Compound, Symmetry, System, Theory, Remark, Result, experiment
SnPbSeTe, P4/mmm, -, r²SCAN, -, cell volume per atom 31 Å³ per atom, -
Sr2PbTiO6, I4/m, -, SevenNet-0 (machine-learned potential), -, cell volume per atom 14 Å³ per atom, -
As2O5 (arsenic(V) oxide), Fdd2, "+2.4% biaxial strain parallel to (100), zero out-of-plane strain", HSE06@PBE, -, calculated minimum vertical band gap 3.987 eV, -
HfO2 (hafnia), P4_2/nmc, under biaxial strain of +2% in the (110) plane, RPBE, -, calculated bandgap energy 4.8 eV, "HfO2 (phase not stated): band gap 5.6 eV (approximate, gate dielectric)"
rhombohedral BFO, -, uniaxial strain ε = -2% along [0001], GGA-PBEsol, -, cell volume per atom 12 Å³ per atom, "unstrained BiFeO3 (R3c): volume 12.40 Å³/atom (10 K, diffraction)"
WMoN2, Cm, -, PET-OMAD-S (machine-learned potential), -, E_form -0.5 eV per atom, -
Ti3LaB, Pm-3m, -, r²SCAN, -, calculated bandgap energy 0.0 eV, -
GaB4As5, R3m, -, rev-vdW-DF2, -, cell volume per atom 16 Å³ per atom, -
Si5Ge7, Cm, -, GGA-PBEsol, -, cell parameter a 14.64 angstrom; cell parameter along the b axis 3.929 angstrom; lattice constant c 9.400 angstrom; D_calc 4.145 g cm⁻³; mean nearest-neighbour (NN) spacing 2.398 angstrom; lattice parameter β (conventional cell) 106.0 °, -
LaZn3Si2, P6/mmm, P63/m starting geometry, GGA-PBE, -, density of states within about 0.4 eV of the Fermi energy 0.464 states/eV per atom, -
TiSSe, P6_3mc, -, r²SCAN, doubtful, density of states within about 0.2 eV of the Fermi energy 0.133 states/eV per atom, -
Sn3SeS5, -, sheet, GGA-PBEsol, doubtful, electron affinity χ 5.1 eV, -